Simulation summary

[DFT-PBEsol] ZrTiSn2 (Pmn21): cell volume per atom = 21.0 Å^3/atom
[DFT-PBE] HfZrO4 (P-4m2), +1.5% biaxial strain in the (001) plane: cell volume per atom = 11.6 Å^3/atom
[DFT-PBEsol] SiGe (I-4m2): cell volume per atom = 16.6 Å^3/atom
[DFT-r2SCAN] InGaAl2As2Sb2 (Pm), biaxially strained by +2.4% in the (001) plane: cell volume per atom = 28.4 Å^3/atom
[DFT-PBE] Cs2AgGaF6 (Fm-3m): cell volume per atom = 18.2 Å^3/atom
[DFT-PBEsol] NaPSeTe (P3m1): cell volume per atom = 31.0 Å^3/atom
[DFT-PBEsol] In5Ga3Te8 (C2): cell volume per atom = 29.5 Å^3/atom
[DFT-PBE] GeHf2O6 (C222), +1% biaxial strain in the (100) plane: cell volume per atom = 22.3 Å^3/atom
[SevenNet-l3i5 (machine-learned potential)] BaCa2PAs (P4mm), -1.6% biaxial strain in the (100) plane: cell volume per atom = 36.5 Å^3/atom
[PBE+D3(BJ)] ZnSnN2 (P-6m2): cell volume per atom = 14.8 Å^3/atom
[DFT-PBEsol] wurtzite MgTe: cell volume per atom = 33.4 Å^3/atom [experiment: volume 32.42 Å³/atom (diffraction)]
[MACE-MPA-0 (machine-learned potential)] GaAl3N4 (Cm): cell volume per atom = 10.9 Å^3/atom
[Stillinger-Weber (force field)] Cd2HgSeTe2 (P3m1): cell volume per atom = 31.9 Å^3/atom
[DFT-PBEsol] PdP2 (C2/c): cell volume per atom = 16.4 Å^3/atom
[DFT-r2SCAN] InI (Cmcm), -0.8% uniaxial deformation along [010]: cell volume per atom = 37.7 Å^3/atom [experiment: unstrained InI (Cmcm): volume 37.35 Å³/atom (diffraction)]
[SevenNet-0 (machine-learned potential)] Sr2Pd2In (C2/c), biaxially strained by +4.5% in the (100) plane: cell volume per atom = 27.3 Å^3/atom [experiment: unstrained Sr2Pd2In (C2/c): volume 25.54 Å³/atom (diffraction)]
[rev-vdW-DF2] B2O3 (R-3c), biaxially strained by +3% in the (0001) plane: cell volume per atom = 10.7 Å^3/atom [experiment: unstrained B2O3 (P3121): volume 9.05 Å³/atom (diffraction)]
[MACE-MPA-0 (machine-learned potential)] Co3Ag2Cu (P3m1), biaxially strained by +0.8% in the (0001) plane: cell volume per atom = 13.8 Å^3/atom
[rev-vdW-DF2] Ti2SSe2Te (P3m1), biaxially strained by -1.5% in the (0001) plane: cell volume per atom = 22.1 Å^3/atom
[DFT-PBEsol] In4GaAlN6 (Cm), -1.2% uniaxial deformation along [100]: cell volume per atom = 13.6 Å^3/atom
[rev-vdW-DF2] WSeTe (P3m1), -1.2% biaxial strain in the (0001) plane: cell volume per atom = 22.7 Å^3/atom
[GFN1-xTB (tight binding)] W2Mo2S7Se (P3m1), at a pressure of 1 GPa (remark: doubtful: it relaxed to a cell whose proportions differ from the given one's by over 8%): cell volume per atom = 17.2 Å^3/atom
[PBE+D3(BJ)] Al4Se3S (P3m1): cell volume per atom = 23.8 Å^3/atom
[WC] β-Si3N4, initial space group P63/m: cell volume per atom = 10.5 Å^3/atom [experiment: volume 10.40 Å³/atom (295 K, diffraction)]